{"compound": "tetragonal Ga2BP2As", "space_group": "I-4m2, #119", "system": "in the Al2BP2As lattice", "method": "WC", "calculated bandgap energy [eV]": 0.32}
{"compound": "Cd3NbAu4", "space_group": "P4/mmm", "method": "PBEsol", "incompressibility [GPa]": 133}
{"compound": "Mg3Be3Se5Te", "space_group": "P3m1", "method": "PET-OMat-S+D3(BJ) (machine-learned potential)", "volume [Å^3/atom]": 22.0}
{"compound": "tetragonal Sr2MgPd4Sb3", "space_group": "P-4m2, #115", "system": "under biaxial strain of +3.6% in the (100) plane, other dimensions fixed", "method": "PBEsol", "remark": "doubtful", "strain energy per atom [meV atom⁻¹]": 32.04}
{"compound": "rhombohedral ZnInAsS", "space_group": "R3m, #160", "system": "in the CdInAsS lattice", "method": "B1WC", "calculated direct gap E_g,dir [eV]": 0.592}
{"compound": "La2NiZnO6", "space_group": "C2/m", "method": "HSE06", "remark": "doubtful: it includes the strain energy of another functional's geometry", "formation enthalpy [eV/atom]": -2.35}
{"compound": "YFeGa", "space_group": "P4/nmm", "method": "r2SCAN", "remark": "doubtful: a missing or small moment may come from starting with too little spin, or none", "formation enthalpy [eV/atom]": -0.19}
{"compound": "monoclinic In6S2Te7", "space_group": "C2/m, #12", "method": "HSE06", "calculated bandgap energy [eV]": 0.00}
{"compound": "hexagonal ZrO", "system": "+1.5% biaxial strain parallel to (0001)", "method": "r2SCAN", "volume [Å^3/atom]": 13.1, "experiment": "unstrained ZrO (Fm-3m): volume = 12.33 Å³/atom (diffraction)"}
{"compound": "tetragonal YLa2O4Cl", "space_group": "P4/mmm, #123", "method": "SevenNet-l3i5 (machine-learned potential)", "lowest zone-center optical phonon frequency (negative if imaginary) [cm-1]": -45.41}
{"compound": "C18H14N2O2S2", "space_group": "P21/c", "method": "r2SCAN+D3(BJ)", "Hill shear modulus [GPa]": 5.17, "isotropic Young's modulus in the Voigt–Reuss–Hill (VRH) scheme [GPa]": 13.86, "ν_VRH": 0.340}
{"compound": "orthorhombic V11Co", "space_group": "Immm, #71", "method": "PET-OMat-S (machine-learned potential)", "volume [Å^3/atom]": 13.1}